DFT results

Calculations on monoclinic HfTi2SiO8 [C2/m] with PBE yield a unit-cell parameter a of 9.060 Å, a b of 5.986 Å, a unit-cell parameter c of 4.619 Å, a calculated density of 5.706 g/cm^3, a mean nearest-neighbour (NN) spacing of 1.882 Å and a lattice parameter β (conventional cell) of 91.07 degrees.

Calculations on trigonal Mg2Co2Ir2O9 [P-3c1] with PBE+U yield a unit-cell parameter a of 5.119 Å and a unit-cell parameter c of 13.96 Å.

Calculations on tetragonal MgHgBr4 [P-4m2] with PBE+D3(BJ) (remark: doubtful) yield a unit-cell parameter a of 4.096 Å and a unit-cell parameter c of 11.52 Å.

With PBE, we obtain for orthorhombic In2GaAlSb4 [Fmm2] a unit-cell parameter a of 9.103 Å, a b of 18.20 Å, a unit-cell parameter c of 12.83 Å, a calculated density of 5.085 g/cm^3, a mean nearest-neighbour (NN) spacing of 2.740 Å and a min. Al–1NN distance of 2.701 Å.

Calculations on tetragonal SnGeSi6 [P-42m] (at 0.5 GPa) with PBE yield a unit-cell parameter a of 5.633 Å, a unit-cell parameter c of 5.641 Å, a calculated density of 3.339 g/cm^3, a mean nearest-neighbour (NN) spacing of 2.417 Å, a min. Sn–1NN distance of 2.547 Å and a first-shell Sn bond distance (max.) of 2.547 Å.

With PBEsol, we obtain for orthorhombic Cs2MnS2 [Ibam] (-0.75% uniaxial strain along [001]) a unit-cell parameter a of 7.249 Å, a b of 13.74 Å, a unit-cell parameter c of 6.342 Å, a calculated density of 4.047 g/cm^3, a mean nearest-neighbour (NN) spacing of 2.830 Å and a min. Cs–1NN distance of 3.462 Å. As measured, Cs2MnS2 (Ibam) has a = 7.589, b = 13.781, c = 6.414 Å (diffraction, on the paper's own axes).

With PBE, we obtain for tetragonal Cs2HgO2 [I4/mmm] (-2% biaxial strain in the (001) plane) a unit-cell parameter a of 4.452 Å, a unit-cell parameter c of 14.83 Å, a calculated density of 5.631 g/cm^3, a mean nearest-neighbour (NN) spacing of 2.391 Å, a min. O–1NN distance of 2.002 Å and a first-shell O bond distance (max.) of 2.002 Å. Measurements on unstrained Cs2HgO2 (I4/mmm) find a = 4.35, c = 14.51 Å (diffraction).

Calculations on monoclinic Ga2NAs [Cm] (-1% biaxial strain in the (001) plane) with r2SCAN yield a unit-cell parameter a of 13.25 Å, a b of 3.554 Å, a unit-cell parameter c of 8.644 Å, a calculated density of 5.799 g/cm^3, a mean nearest-neighbour (NN) spacing of 2.115 Å and a min. Ga–1NN distance of 1.939 Å.

With PBE, we obtain for Ba2LaRuO6 [R-3] (at 2.5 GPa) a unit-cell parameter a of 6.091 Å, a unit-cell parameter c of 14.69 Å, a calculated density of 6.446 g/cm^3, a mean nearest-neighbour (NN) spacing of 2.171 Å, a min. O–1NN distance of 1.970 Å and a first-shell O bond distance (max.) of 1.970 Å.

Calculations on hexagonal La2YCr3O9 [P63cm] with PBE+U yield a unit-cell parameter a of 6.305 Å and a unit-cell parameter c of 12.09 Å.

With PBE, we obtain for rhombohedral Hf3Zr2N5 [R-3m] (-1.5% uniaxial strain along [010]) a unit-cell parameter a of 3.219 Å, a unit-cell parameter c of 39.70 Å, a calculated density of 11.12 g/cm^3, a mean nearest-neighbour (NN) spacing of 2.257 Å, a min. Hf–1NN distance of 2.238 Å and a first-shell Hf bond distance (max.) of 2.279 Å.

Calculations on hexagonal MnAs [P63/mmc] with PBEsol yield a unit-cell parameter a of 3.573 Å, a unit-cell parameter c of 5.349 Å, a calculated density of 7.294 g/cm^3 and a mean nearest-neighbour (NN) spacing of 2.458 Å. In the lab, it shows a = 3.71, c = 5.69 Å (NiAs type) and a density of 6.2 g/cm³ (hexagonal, X-ray diffraction).

Calculations on rhombohedral Cs2SnCl3I3 [R3m] with PBEsol yield a unit-cell parameter a of 7.977 Å, a unit-cell parameter c of 18.80 Å, a calculated density of 4.191 g/cm^3 and a mean nearest-neighbour (NN) spacing of 2.889 Å.

With LDA, we obtain for rhombohedral ScAlO3 [R3c] (-1.6% biaxial strain in the (0001) plane) a unit-cell parameter a of 4.945 Å, a unit-cell parameter c of 13.20 Å, a calculated density of 4.277 g/cm^3, a mean nearest-neighbour (NN) spacing of 1.881 Å, a min. O–1NN distance of 1.846 Å and a first-shell O bond distance (max.) of 2.159 Å. When unstrained ScAlO3 (perovskite, Pnma) is measured, the density is 4.28 g/cm³.

With PBEsol, we obtain for CsSnClI2 [Pmmm] a unit-cell parameter a of 4.515 Å, a b of 5.433 Å, a unit-cell parameter c of 8.282 Å, a calculated density of 4.421 g/cm^3, a mean nearest-neighbour (NN) spacing of 3.160 Å and a min. Sn–1NN distance of 2.717 Å.

With PBE+U, we obtain for monoclinic CaCrGeO5 [C2/c] a unit-cell parameter a of 6.726 Å, a b of 8.946 Å, a unit-cell parameter c of 7.104 Å and a lattice parameter β (conventional cell) of 114.5 degrees.

With PBEsol, we obtain for trigonal InGaAlAs3 [P3m1] a unit-cell parameter a of 4.106 Å, a unit-cell parameter c of 10.09 Å, a calculated density of 4.918 g/cm^3, a mean nearest-neighbour (NN) spacing of 2.481 Å, a min. As–1NN distance of 2.446 Å and a first-shell As bond distance (max.) of 2.627 Å.

Calculations on orthorhombic PrCrB4 [Pbam] with PBE yield a unit-cell parameter a of 6.067 Å, a b of 11.74 Å and a unit-cell parameter c of 3.570 Å.

With r2SCAN, we obtain for orthorhombic GeSnSSe [Amm2] (at 6 GPa) a unit-cell parameter a of 3.905 Å, a b of 3.961 Å, a unit-cell parameter c of 10.87 Å, a calculated density of 5.972 g/cm^3 and a mean nearest-neighbour (NN) spacing of 2.529 Å.

Calculations on Ti2NbMo3 [Cmmm] (-2.4% biaxial strain in the (001) plane) with PBEsol yield a unit-cell parameter a of 3.092 Å, a b of 4.462 Å, a unit-cell parameter c of 13.40 Å, a calculated density of 8.563 g/cm^3, a mean nearest-neighbour (NN) spacing of 2.691 Å and a min. Ti–1NN distance of 2.682 Å.

With PBE, we obtain for TiWO5 [I4mm] (at 9 GPa) a unit-cell parameter a of 5.127 Å, a unit-cell parameter c of 8.793 Å, a calculated density of 4.478 g/cm^3 and a mean nearest-neighbour (NN) spacing of 1.825 Å.

With rev-vdW-DF2, we obtain for hexagonal TiMo2ReS8 [P-6m2] a unit-cell parameter a of 3.221 Å, a unit-cell parameter c of 24.21 Å, a calculated density of 5.209 g/cm^3, a mean nearest-neighbour (NN) spacing of 2.412 Å, a min. Re–1NN distance of 2.392 Å and a first-shell Re bond distance (max.) of 2.392 Å.

With PBEsol, we obtain for pyrophanite (MnTiO3) [R-3] a unit-cell parameter a of 5.078 Å, a unit-cell parameter c of 14.09 Å, a calculated density of 4.775 g/cm^3, a mean nearest-neighbour (NN) spacing of 1.921 Å, a min. Ti–1NN distance of 1.887 Å and a first-shell Ti bond distance (max.) of 2.084 Å. In experiments on it, a = 5.14, c = 14.36 Å (E2_2 (ilmenite type)) and the density is 4.54 g/cm³ (pyrophanite).

Calculations on triclinic BaPb2As2O8 [P1] (-1% biaxial strain in the (010) plane) with PBEsol yield a unit-cell parameter a of 5.549 Å, a b of 5.791 Å, a unit-cell parameter c of 7.540 Å, a calculated density of 7.002 g/cm^3, a mean nearest-neighbour (NN) spacing of 1.885 Å and a min. Pb–1NN distance of 2.333 Å.

With PBEsol, we obtain for Ge3SiO8 [R-3] (-0.8% uniaxial strain along [1-100]) a unit-cell parameter a of 6.502 Å, a unit-cell parameter c of 8.186 Å, a calculated density of 6.184 g/cm^3, a mean nearest-neighbour (NN) spacing of 1.847 Å, a min. Ge–1NN distance of 1.880 Å and a first-shell Ge bond distance (max.) of 1.958 Å.

Calculations on Cu3Al [P4/mmm] with PBE yield a unit-cell parameter a of 3.677 Å, a unit-cell parameter c of 3.738 Å, a calculated density of 7.148 g/cm^3, a mean nearest-neighbour (NN) spacing of 2.600 Å, a min. Al–1NN distance of 2.600 Å and a first-shell Al bond distance (max.) of 2.622 Å.

Calculations on rhombohedral PbBrI [R3m] (+1.2% biaxial strain in the (0001) plane) with rev-vdW-DF2 yield a unit-cell parameter a of 4.550 Å, a unit-cell parameter c of 19.79 Å, a calculated density of 5.813 g/cm^3, a mean nearest-neighbour (NN) spacing of 3.133 Å, a min. Br–1NN distance of 3.075 Å and a first-shell Br bond distance (max.) of 3.075 Å.

With PBE+U, we obtain for Cd3NiCr8O16 [Cm] a unit-cell parameter a of 10.60 Å, a b of 6.188 Å, a unit-cell parameter c of 10.59 Å and a lattice parameter β (conventional cell) of 108.9 degrees.

With PBEsol, we obtain for Ba2ZrMoO6 [Fm-3m] (-2.4% uniaxial strain along [111]) a unit-cell parameter a of 8.185 Å, a calculated density of 6.761 g/cm^3, a mean nearest-neighbour (NN) spacing of 2.177 Å, a min. Zr–1NN distance of 2.097 Å, a first-shell Zr bond distance (max.) of 2.097 Å and an average Poisson strain of 0.738 %.

With PBE+D3(BJ), we obtain for tetragonal GeSnO2 [P4mm] (at 2 GPa) a unit-cell parameter a of 3.690 Å, a unit-cell parameter c of 4.409 Å, a calculated density of 6.180 g/cm^3, a mean nearest-neighbour (NN) spacing of 2.121 Å and an average distance from the Ge site to its 4 nearest neighbors of 2.090 Å.

With PBE+U, we obtain for orthorhombic Gd2Pt2In [Pbam] a unit-cell parameter a of 7.743 Å, a b of 16.09 Å and a unit-cell parameter c of 3.768 Å.

Calculations on monoclinic Ga3AlB2N6 [Cm] with rev-vdW-DF2 yield a unit-cell parameter a of 12.28 Å, a b of 2.868 Å, a unit-cell parameter c of 7.521 Å, a calculated density of 4.619 g/cm^3, a mean nearest-neighbour (NN) spacing of 1.667 Å and a lattice parameter β (conventional cell) of 111.9 degrees.